1T-ZrSe2 (P-3m1)
functional: optB88-vdW
formation energy: -1.4 eV per atom

SnSiO4 (R-3m, no. 166)
functional: DFT (PBE)
remark: doubtful
formation energy: -2.0 eV per atom

SnCSe4 (C2/m, no. 12)
functional: r²SCAN+SOC
remark: doubtful: it includes the strain energy of another functional's geometry
formation energy: 0.4 eV per atom

Al4Se3S (P3m1)
functional: PBE+D3(BJ)
formation energy: -0.7 eV per atom

IrCu3 (Pmm2, no. 25)
functional: MACE-MPA-0 (machine-learned potential)
formation energy: 0.1 eV per atom

BaSrTi2O6 (P4/mmm, no. 123)
functional: DFT-LDA
formation energy: -3.5 eV per atom

MoSn3S7Te (R3m)
functional: DFT (PBEsol)
remark: doubtful: it includes the strain energy of another functional's geometry
formation energy: -0.4 eV per atom

PdNiSi4 (R-3m, no. 166)
functional: DFT (PBE)
formation energy: -0.3 eV per atom

HfTi2MoO8 (Imm2)
functional: r²SCAN+rVV10
remark: doubtful: it includes the strain energy of another functional's geometry
formation energy: -3.2 eV per atom

NaLaHf2O6 (Amm2, no. 38)
functional: DFT (PBEsol)
formation energy: -3.4 eV per atom

ferroelectric LiTaO3 (R3c, no. 161)
functional: MACE-MPA-0+D3(BJ) (machine-learned potential)
formation energy: -2.9 eV per atom
lab value: formation enthalpy = -1416 kJ/mol (rhombohedral, powder, 298 K, oxide melt solution calorimetry with thermochemical cycle)

Mg3ZnO4 (C2/m)
functional: DFT (PBE)
formation energy: -2.3 eV per atom

Pt2PdNiSi4 (Pm, no. 6)
functional: WC
remark: doubtful: it includes the strain energy of another functional's geometry
formation energy: -0.6 eV per atom

cubic perovskite PbTiO3, optimization started from an orthorhombic Pmmm cell
functional: DFT (PBEsol)
formation energy: -2.4 eV per atom
lab value: PbTiO3 (macedonite, P4mm): formation enthalpy = -1198.7 kJ/mol (298.15 K)

LaNiC2 (Amm2, no. 38)
functional: DFT (PBEsol)
formation energy: -0.3 eV per atom

FeCo2Ni (P4/mmm, no. 123)
functional: DFT (PBEsol)
formation energy: 0.0 eV per atom

BaLaCo2O6 (P4/mmm, no. 123), FM
functional: DFT (PBEsol)
formation energy: -2.1 eV per atom

In3Al3N4P2 (Cm, no. 8)
functional: vdW-DF-C09
formation energy: -0.5 eV per atom

InAl5N5As (P3m1, no. 156)
functional: PET-MAD-S 1.6 (machine-learned potential)
remark: doubtful: it includes the strain energy of another functional's geometry
formation energy: -1.0 eV per atom

EuSmCo5Zn2 (R-3m, no. 166)
functional: PBE+U
formation energy: -0.1 eV per atom

ZnTe
functional: DFT (PBE)
formation energy: -0.5 eV per atom
lab value: formation enthalpy = -119.2 kJ/mol (experimental value from handbooks)

PbZnO2 (P4mm)
functional: r²SCAN+rVV10
formation energy: -1.2 eV per atom

W6RuPt (P4/mmm, no. 123)
functional: r2SCAN meta-GGA
remark: doubtful: it includes the strain energy of another functional's geometry
formation energy: 0.2 eV per atom

Ni2OS (R-3m, no. 166)
functional: DFT (PBE)
formation energy: -0.4 eV per atom

Si4C3Ge (P3m1, no. 156)
functional: vdW-DF-cx
formation energy: 0.1 eV per atom

Nb3MoSe8 (Pmm2, no. 25)
functional: rev-vdW-DF2
formation energy: -0.8 eV per atom

Cu2NiO3 (P42/mmc)
functional: AM05
remark: doubtful: it includes the strain energy of another functional's geometry
formation energy: -0.6 eV per atom

BaY2HfO6 (R32, no. 155)
functional: MACE-MPA-0 (machine-learned potential)
formation energy: -3.2 eV per atom

Gd5NiBi3 (P6_3/mcm, no. 193)
functional: PBE+U
formation energy: -0.7 eV per atom

PbGe3 (P-4m2, no. 115)
functional: DFT (PBEsol)
formation energy: 0.2 eV per atom

Ca2Y2CBi2 (P-6m2, no. 187)
functional: DFT (PBEsol)
formation energy: -0.4 eV per atom

Ta5W5N12 (P321, no. 150)
functional: WC
remark: doubtful: it includes the strain energy of another functional's geometry
formation energy: -1.0 eV per atom